[DFT-LDA] ilmenite CdSnO3 [R-3], +1.6% uniaxial strain along [0001]: calculated smallest direct gap = 1.056 eV; vs measured: unstrained CdSnO3 (ilmenite, R-3): band gap 3.07 eV
[HSE] hexagonal MgFBr [P6_3/mmc], +2.4% strain along the [1-100] axis, no transverse cell relaxation: calculated smallest direct gap = 5.053 eV
[WC] InSbSeTe2, sheet, +6% biaxial strain in its plane: calculated smallest direct gap = 0.933 eV
[HSE] trigonal ordered Ge0.5Sn0.5S1.5Se0.5 [P3m1], (0001) biaxial strain, ε = -3% (remark: doubtful: the step to a band edge, which was taken from another method's bands, may not hold here): calculated smallest direct gap = 1.249 eV
[PBE0] tetragonal ordered PbZr0.5Ti0.5O3 [P4/mmm], in the unit cell of Ba2ZrTiO6: calculated smallest direct gap = 4.016 eV
[GW (G0W0@LDA)] tetragonal BaTiO3 [P4mm], (001) biaxial strain, ε = +0.5%: calculated smallest direct gap = 3.730 eV; vs measured: unstrained BaTiO3 (tetragonal, P4mm): smallest direct gap 3.13 eV (single crystal, 298 K, from k^2 extrapolation, optical absorption edge)
[DFT-LDA] orthorhombic ordered GaP0.5As0.25Sb0.25 [Pmm2], (100) biaxial strain, ε = -2%: calculated smallest direct gap = 0.311 eV
[r²SCAN] monoclinic NaMg4LaBi4 [P2/m]: calculated smallest direct gap = 0.764 eV
[PBE+SOC] GeTe, isolated sheet, biaxially strained in plane by -1%: calculated smallest direct gap = 0.573 eV
[r²SCAN] CdZnSn4O10 [Amm2]: calculated smallest direct gap = 1.496 eV
[GGA-PBE] tetragonal ordered Hf0.5Zr0.5SiO4 [I-4m2], under uniaxial strain of +1.2% in the [100] direction: calculated smallest direct gap = 4.944 eV
[PBEsol0] w-BN: calculated smallest direct gap = 10.66 eV; vs measured: BN (hexagonal (layered), P63/mmc): smallest direct gap 6.42 eV (film, 300 K, photocurrent excitation spectroscopy)